Simulation summary

LaSi3Ta (P6_3/mmc) by r2SCAN → phonon-induced electrical resistivity parallel to the basal plane at room temperature 56.19 μΩ-cm, e-ph resistivity at room temperature (I ∥ c) 38.07 μΩ-cm, electron-phonon coupling constant λ 0.630, electron MFP at room temperature 5.374 nm
Al5Cu4Pt (P4/mmm) by HSE06 → cell volume per atom 13.6 Å³/atom
ordered Ta0.5Nb0.5Ni (P4/mmm) by HSE06 → calculated bandgap energy 0.00 eV
B4Mo2Sc (Immm) by r2SCAN → near-Fermi-level density of states (DOS, window half-width ≈ 0.2 eV) 0.217 states/eV per atom
A7 Sb by HSE06 → cell volume per atom 30.9 Å³/atom; vs lab value: volume = 30.20 Å³/atom (diffraction)
Al2BeSe4 (I-4) by r2SCAN → ΔHf -0.99 eV per atom
BBrCd2ClO3Tl (R3) by MACE-MPA-0 (machine-learned potential) (remark: without LO-TO splitting) → ω_max(Γ) 1203 cm⁻¹
ordered Cd0.75Zn0.25S (P-43m), 6 GPa by B3LYP → calculated smallest direct gap 2.876 eV